Q: What does r2SCAN+rVV10 give for alpha-NbO2 in I41/a?
A: The volume is 11.7 Å³ per atom.
As measured, it has a volume of 11.59 Å³/atom (diffraction).

Task: estimate the r²SCAN result for AlInCu$_2$Se$_3$S in P1.
Answer: volume 22.1 Å³ per atom

Task: estimate the HSE06+D3 result for TiS$_3$ (titanium trisulfide) in P2$_1$/m.
Answer: volume 17.4 Å³ per atom
When it is measured, the volume is 18.12 Å³/atom (293 K, diffraction).

Q: What does r²SCAN give for Pd$_5$ScSe in P4/mmm?
A: The volume is 16.4 Å³ per atom.

Task: estimate the r²SCAN result for ScSbO$_3$ in Pmmn.
Answer: volume 13.2 Å³ per atom

Task: estimate the r²SCAN result for Ga$_3$RhCa$_3$ in Cmcm.
Answer: volume 22.6 Å³ per atom

Task: estimate the r²SCAN result for cadmium gallate spinel.
Answer: volume 11.4 Å³ per atom

Task: estimate the r²SCAN result for Al$_{24}$Sr$_{16}$O$_{48}$Se$_3$S in F-43m.
Answer: volume 17.5 Å³ per atom

Task: estimate the r²SCAN result for InSbO$_4$ (indium antimonate) in P2/c.
Answer: volume 12.1 Å³ per atom

Q: What does r2SCAN0 give for Zr$_4$Sr$_{23}$KO$_{32}$ in Cmmm?
A: The volume is 17.3 Å³ per atom.

Task: estimate the r2SCAN+rVV10 result for Bi$_2$TeS$_5$ in P2$_1$/m.
Answer: volume 28.2 Å³ per atom

Task: estimate the r²SCAN result for Al$_2$Sc$_6$O in Fm-3m.
Answer: volume 19.1 Å³ per atom

Q: What does r²SCAN give for delafossite copper gallium oxide?
A: The volume is 10.9 Å³ per atom.
As measured, it has a volume of 11.32 Å³/atom (diffraction).

Task: estimate the r2SCAN+U result for TiV2O4 in Fd-3m.
Answer: volume 11.1 Å³ per atom

Q: What does r²SCAN give for ZnBaGeSe$_4$ in Ama2?
A: The volume is 29.4 Å³ per atom.

Task: estimate the HSE result for Ra4In6O13 in Iba2.
Answer: volume 16.3 Å³ per atom

Q: What does r2SCAN+rVV10 give for TiGeTe$_4$ in P2/m?
A: The volume is 28.3 Å³ per atom.

Task: estimate the r²SCAN result for Sn$_4$Zr$_8$CN$_3$ in P-3m1.
Answer: volume 17.5 Å³ per atom

Q: What does HSE06+D3 give for InCdPS in R3m?
A: The volume is 24.6 Å³ per atom.

Q: What does r2SCAN+rVV10 give for In2Se5 in C2/m?
A: The volume is 27.3 Å³ per atom.

Task: estimate the vdW-DF3-opt2 result for orthorhombic InS in Pnnm.
Answer: volume 23.6 Å³ per atom
Experiment gives it a volume of 23.29 Å³/atom (diffraction).

Task: estimate the r²SCAN result for TcVHf in Imma.
Answer: volume 16.4 Å³ per atom

Q: What does r2SCAN+rVV10 give for ZrGa15Bi8P8 in C2?
A: The volume is 25.4 Å³ per atom.

Task: estimate the HSE06+D3 result for GeSb$_4$S$_7$ in P-3m1.
Answer: volume 22.3 Å³ per atom